Relaxed structures from a DFT study of Ti on W's site in WSe2 (P63/mmc)

They can include metastable forms and reference structures, such as a clean host or a free molecule. Learned potentials proposed many of the starting structures, and made any amorphous part.

A periodic cell (Se36TiW17, charge +2), relaxed in HSE06 with forces of up to 0.25 eV/Å left:
54
Lattice="9.9001 0 0 4.95 8.5737 0 0 0 13.1509" pbc="T T T"
Se 4.96 0.95 1.62
Se 3.304 3.814 1.644
Se 6.623 3.82 1.646
Se 4.97 6.685 1.644
Se 8.285 6.686 1.594
Se 11.552 6.683 1.615
Se 1.679 0.938 1.656
Se 8.248 0.95 1.659
Se 9.906 3.845 1.657
W 3.353 1.902 3.288
W 6.564 1.898 3.287
Ti 9.922 1.901 3.286
W 4.952 4.766 3.285
W 8.253 4.835 3.29
W 11.546 4.814 3.286
W 6.669 7.565 3.285
W 9.903 7.621 3.286
W 13.173 7.598 3.287
Se 1.681 0.937 4.917
Se 8.248 0.952 4.914
Se 3.303 3.816 4.928
Se 6.62 3.82 4.929
Se 9.907 3.844 4.919
Se 4.968 6.686 4.928
Se 4.96 0.951 4.954
Se 8.284 6.686 4.98
Se 11.553 6.686 4.958
Se 3.311 1.913 8.216
Se 6.611 1.911 8.216
Se 9.912 1.911 8.216
Se 4.962 4.769 8.218
Se 8.262 4.771 8.218
Se 11.56 4.768 8.216
Se 6.611 7.628 8.217
Se 9.913 7.628 8.221
Se 13.212 7.63 8.217
W 1.669 0.963 9.862
W 4.965 0.967 9.863
W 8.269 0.968 9.863
W 3.317 3.825 9.862
W 6.62 3.821 9.863
W 9.916 3.821 9.863
W 4.965 6.681 9.863
W 8.267 6.683 9.864
W 11.572 6.678 9.863
Se 3.31 1.913 11.509
Se 6.612 1.911 11.509
Se 9.913 1.911 11.509
Se 4.962 4.769 11.507
Se 8.262 4.769 11.508
Se 11.561 4.769 11.509
Se 6.61 7.629 11.509
Se 9.914 7.627 11.506
Se 13.211 7.629 11.509
